Computed values

Compound  Symmetry  Functional  Calculated direct gap Eg,dir [eV]  observed
Sr2AuBi  Fm-3m  HSE  0.655  -
beta-gallium(II) sulfide  -  evGW0@r2SCAN  3.264  smallest direct gap = 2.79 eV (powder, diffuse reflectance)